Q: What does LDA give for a 2D form of ordered W₀.₅Mo₀.₅Te₀.₅Se₁.₅ (remark: doubtful: it includes the strain energy of another functional's geometry)?
A: The alloy formation energy referenced to the corresponding WMoSe₄ and WMoTe₄ sheets is 8.915 meV atom⁻¹.

Q: What does WC give for a neutral Si monovacancy (V_Si) (site 9 of 13) in rhombohedral GeSi₁₃ in R3m, rhombohedral (42-atom cell, Si-rich) (remark: doubtful: it includes the strain energy of another functional's geometry)?
A: The formation energy is 3.4 eV.

Q: What does LDA give for the (101) surface of LaMn2Si2 in I4/mmm (11.1 Å film)?
A: The work function Φ is 4.8 eV.

Q: What does PBEsol give for neutral antisite In on the B sublattice (In_B) in trigonal InBP₂ in P3m1, trigonal (36-atom cell)?
A: The DOS near EF (about ±0.4 eV) is 0.145 states/eV per atom.

Task: estimate the PBEsol result for Sc3In2AlN6 in P2/m.
Answer: directionally averaged hole effective mass (harmonic mean) 0.281 m0 and mixing energy relative to Sc₅AlN₆ and In₅AlN₆ in the P2/m structure 38.88 meV atom⁻¹

Task: estimate the PBEsol result for a neutral Mo vacancy in Mo6PtAl in Pm-3 (32-atom cell, from the pure elements).
Answer: formation energy 3.2 eV

Q: What does r2SCAN give for monoclinic RbBSe₃ in P2₁/c, monoclinic?
A: The mean atomic volume is 28 Å^3/atom.
In experiments on it, the volume is 26.77 Å³/atom (diffraction).

Task: estimate the SevenNet-l3i5 (machine-learned potential) result for a neutral Ta monovacancy (V_Ta) in orthorhombic TaNbO₅ in Immm, orthorhombic (42-atom cell, from the pure elements).
Answer: formation energy 16.6 eV

Task: estimate the PBE+D3(BJ) result for β-HfNBr.
Answer: calculated band gap 1.8 eV

Q: What does PBE give for monoclinic Si₆C₃SnGe₂ in Cm, monoclinic?
A: The ρ is 3.844 g/cm³, the avg. NN distance rNN is 2.066 Å, the unit-cell parameter a is 6.251 Å, the unit cell dimension b is 10.83 Å, the unit-cell parameter c is 6.330 Å and the lattice angle β of the conventional cell is 109.2 degrees.

Q: What does r2SCAN give for a (101̄1) slab of rhombohedral KSbO₃ in R3̄, rhombohedral (9.1 Å film)?
A: The electron affinity (EA) is 1.7 eV.

Task: estimate the r2SCAN result for the (010) surface of NaBiS2 in Fdd2 (8.8 Å film).
Answer: calculated band gap 1.5 eV
Measurements on NaBiS2 (alloy, Fm-3m) find a band gap of 1.4 eV (nanostructure, optical absorption).

Q: What does PBEsol give for Br substituting for Te (3-fold site) in a sheet of GeSb2Te4 (25% Br) (remark: doubtful)?
A: The work function Φ is 4.1 eV.

Q: What does PBE give for a (112̄0) slab of rhombohedral ordered Zn₀.₅Hg₀.₅Se₀.₅Te₀.₅ in R3m, rhombohedral (6.6 Å film)?
A: The ionization energy is 5.3 eV.

Task: estimate the PBEsol result for Hf2ZrTiO8 in I-4.
Answer: ρ 7.991 g/cm³, avg. NN distance rNN 1.974 Å, unit-cell parameter a 5.009 Å, unit-cell parameter c 10.34 Å and average nearest-neighbor distance around Ti (CN = 4) 1.856 Å

Task: estimate the rev-vdW-DF2 result for neutral interstitial H (Hᵢ) in tetragonal Bi₂O₂Se in I4/mmm, tetragonal (25-atom cell).
Answer: calculated width of the largest electronic gap close to EF 0.414 eV and calculated HOMO-LUMO energy gap ΔEHL 0.000 eV

Q: What does r2SCAN give for monoclinic SnGeCSi₉ in Cm, monoclinic?
A: The DOS near EF (about ±0.4 eV) is 0.088 states/eV per atom.

Q: What does HSE06@PBE give for the (010) surface of HfSiO4 in Cmmm (9.8 Å film)?
A: The electron affinity (EA) is 5.1 eV.

Q: What does PBE give for a (112̄0) slab of rhombohedral TaNbCN in R3m, rhombohedral (6.3 Å film)?
A: The work function Φ is 4.0 eV.

Q: What does PBEsol give for a (001) slab of orthorhombic ThGe₂ in Cmcm, orthorhombic (7.9 Å film)?
A: The DOS near EF (about ±0.2 eV) is 0.393 states/eV per atom.

Task: estimate the MACE-MPA-0 (machine-learned potential) result for a neutral O monovacancy (V_O) (4-fold site) in monoclinic Na₃BiO₄ in P2/c, monoclinic (32-atom cell, from the pure elements).
Answer: formation energy 2.1 eV

Task: estimate the LDA result for a (010) slab of orthorhombic HfZrTiN₃ in Imm2, orthorhombic (4.5 Å film).
Answer: DOS near EF (about ±0.2 eV) 0.507 states/eV per atom

Task: estimate the mBJ result for a substitutional B impurity at the C site (B_C) (site 2 of 7) in rhombohedral SnSi₆C₇ in R3m, rhombohedral (4.76% B).
Answer: calculated width of the largest electronic gap close to EF 0.572 eV and calculated HOMO-LUMO energy gap ΔEHL 0.000 eV

Task: estimate the r2SCAN result for Ge substituting for Sb in famatinite Cu3SbS4 in I-42m (1 in 4).
Answer: DOS near EF (about ±0.4 eV) 0.308 states/eV per atom

Task: estimate the PBE result for a (112̄0) slab of CdSiP₂ (about 8 Å thick (on the ordered crystal's own axes), with Sb for the outermost P).
Answer: ionization energy 4.8 eV

Q: What does PBEsol give for monoclinic ScCu₃In₂O₆ in C2/m, monoclinic?
A: The calculated band gap is 1.1 eV.

Q: What does r²SCAN+D3(BJ) give for As substituting for Se (site 4 of 7) in Ta2Mo2SSe7 in P3m1 (14.3% As) (remark: doubtful)?
A: The DOS near EF (about ±0.4 eV) is 0.512 states/eV per atom.

Task: estimate the PBE result for a (001) slab of pyrite-type CdS₂ (12.6 Å film) (remark: doubtful: the k-points may have missed a band edge, or a crossing of bands).
Answer: calculated band gap 1.2 eV

Q: What does PBE give for monoclinic In₂CTe in Cm, monoclinic?
A: The calculated band gap is 0.0 eV.

Task: estimate the PBEsol result for orthorhombic WSnTe₄ in Imma, orthorhombic.
Answer: calculated band gap 0.0 eV

Q: What does HSE06@PBE give for a (112̄0) slab of rhombohedral NaBiSSe in R3m, rhombohedral (6.1 Å film)?
A: The calculated Eg^dir is 1.281 eV.

Task: estimate the PBE result for a (010) slab of orthorhombic W₅Mo in Cmmm, orthorhombic (6.8 Å film) (remark: doubtful).
Answer: DOS near EF (about ±0.2 eV) 0.955 states/eV per atom